DFT results

Calculations on Pt2GeSi (Pmn21, orthorhombic) with PET-OMat-S (machine-learned potential) yield a volume per atom of 16.1 Å³ per atom.
Calculations on Si3Ge (Imm2, orthorhombic) with DFT-PBE yield a volume per atom of 21.3 Å³ per atom.
Calculations on Al2Pd3 (I4/mmm) with PET-OMat-S (machine-learned potential) yield a volume per atom of 14.7 Å³ per atom.
Calculations on CdPbSe2 (P4/mmm) with optB88-vdW yield a volume per atom of 27.6 Å³ per atom.
Calculations on Al5In3P6As2 (C2, monoclinic) with GFN1-xTB (tight binding) yield a volume per atom of 23.1 Å³ per atom.
Calculations on HfNbV4 (R-3m, rhombohedral) with DFT-PBE yield a volume per atom of 15.8 Å³ per atom.
Calculations on Li3PSe4 (lithium tetraselenophosphate) (I-42m, tetragonal) with DFT-PBE yield a volume per atom of 23.6 Å³ per atom.
With DFT-PBE, we obtain for L11 PtCu a volume per atom of 14.1 Å³ per atom.
With DFT-PBE, we obtain for Sn2Ge2CSi7 (Cm, monoclinic) a volume per atom of 21.2 Å³ per atom.
With DFT-PBEsol, we obtain for θ-Al2Cu (I4/mcm) a volume per atom of 14.5 Å³ per atom. In the lab, Al2Cu (I4/mcm) shows a volume of 14.96 Å³/atom (diffraction).
Calculations on K2NaAlAs2 (Ibam, orthorhombic) with PET-OMat-S (machine-learned potential) yield a volume per atom of 28.0 Å³ per atom.
With PBE+D3(BJ), we obtain for CaHF (calcium hydride fluoride) (F-43m, cubic) a volume per atom of 13.3 Å³ per atom.